Calculated properties

beta-NaFeO2-type LGSe by r²SCAN → average volume per atom 23.4 Å³/atom; vs measured: volume 22.98 Å³/atom (diffraction)